Compound & Space group & experiment & Method & Computed E$_{gap}$ [eV] \\
\hline
NaSr$_{4}$SiS$_{4}$ & C2, No. 5 & - & DFT-HSE06 & 1.41 \\
YAu3Zn2 & P-3m1 & - & DFT-r2SCAN & 0.00 \\
SnO(SO$_{4}$) & C2/c, No. 15 & - & DFT-HSE06 & 4.93 \\
Lu3Mg2GaHf2O12 & I41/acd & - & DFT-r2SCAN & 4.76 \\
As$_{4}$SeS$_{2}$ & Pnma, No. 62 & - & DFT-HSE06 & 2.49 \\
Ca$_{3}$WO$_{6}$ & R-3, No. 148 & Ca3WO6 (P21/c): band gap 3.6 eV (powder, diffuse reflectance) & DFT-HSE06 & 4.91 \\
LiMg$_{5}$Nb$_{5}$O$_{17}$(SO$_{4}$) & P1, No. 1 & - & r2SCANh & 4.97 \\
Zn3FeTa2N6 & P21 & - & DFT-HSE06 & 2.25 \\
K$_{15}$N$_{16}$O$_{16}$ClF$_{32}$ & P1, No. 1 & - & r2SCANh & 3.16 \\
Li$_{4}$Sr$_{3}$Mg$_{2}$Sb$_{2}$S$_{4}$ & P-3m1, No. 164 & - & DFT-HSE06 & 1.81 \\
LaTaO4 & Pna21 & - & DD-r2SCANH with spin-orbit coupling & 5.60 \\
MgGa$_{2}$Hf$_{2}$Se$_{8}$ & P-3m1, No. 164 & - & r2SCAN+rVV10 & 0.11 \\
CdS$_{2}$O$_{6}$F$_{2}$ & P-3, No. 147 & - & DFT-HSE06 & 6.55 \\
GaVSiO5 & Pnma & - & DFT-HSE06 & 3.30 \\
Ni2FeO2(BO3) & Pbam & - & r2SCAN+U & 1.84 \\
FeGa3 & P42/mnm & - & DFT-HSE06 & 0.94 \\